First-principles data

DFT-r2SCAN run on hexagonal Laves phase YOs2 finished: enthalpy of formation = -0.33 eV/atom [experiment: formation enthalpy -74.4 kJ/mol, or -0.257 eV/atom (powder, direct synthesis calorimetry at 1473 K)]
DFT-r2SCAN run on Ba2AuBi (Fm-3m) finished: enthalpy of formation = -1.04 eV/atom
DFT-r2SCAN run on BC2N (P3m1) finished: enthalpy of formation = -0.39 eV/atom
DFT-r2SCAN run on AgGeIO6 (P312) finished: enthalpy of formation = -0.74 eV/atom
DFT-r2SCAN run on U4NbN5 (I4/m) finished: enthalpy of formation = -1.46 eV/atom
r2SCAN+rVV10 run on Ba5H2Se3F10 (P1) finished: enthalpy of formation = -3.14 eV/atom
DFT-r2SCAN run on Zr2Ti6Ta (P3m1) finished: enthalpy of formation = 0.07 eV/atom
DFT-r2SCAN run on TlAuS2 (P2_1/c) finished: enthalpy of formation = -0.24 eV/atom
HSE06+D3 run on C3H3S2I (P-1) finished: enthalpy of formation = 0.05 eV/atom
r2SCAN+U+rVV10 run on Cs2KMoCl6 (Fm-3m) finished: enthalpy of formation = -1.96 eV/atom
r2SCAN+rVV10 run on Li2CaSiSe4 (I-4) finished: enthalpy of formation = -1.23 eV/atom
r2SCAN+D4 run on GaTe2S4Cl3 (P-1) finished: enthalpy of formation = -0.52 eV/atom